First-principles data

HISS run on ordered BeTe0.75Se0.25 (space group Amm2) finished: atomic volume = 21.9 A^3/atom
LDA run on LaIrAl6 (space group P4/mmm) finished: atomic volume = 18.8 A^3/atom
r2SCAN run on Ba2LuAgO4 (space group P4/mmm) finished: atomic volume = 19.5 A^3/atom
vdW-DF2 run on BaSrAlNbO6 (space group F-43m) finished: atomic volume = 13.2 A^3/atom
vdW-DF2 run on ZrAg5O3 (space group P31m) finished: atomic volume = 17.6 A^3/atom
BLYP run on ScBiS3 (space group R3c) finished: atomic volume = 25.6 A^3/atom
r2SCAN run on WPdCo (space group Cmcm) finished: atomic volume = 13.3 A^3/atom
MACE-MPA-0 (machine-learned potential) run on L12 ZrPt3 (space group Pm-3m), +0.75% biaxial strain in the (001) plane finished: atomic volume = 16.7 A^3/atom [experiment: unstrained ZrPt3 (Pm-3m): volume 15.88 Å³/atom (diffraction)]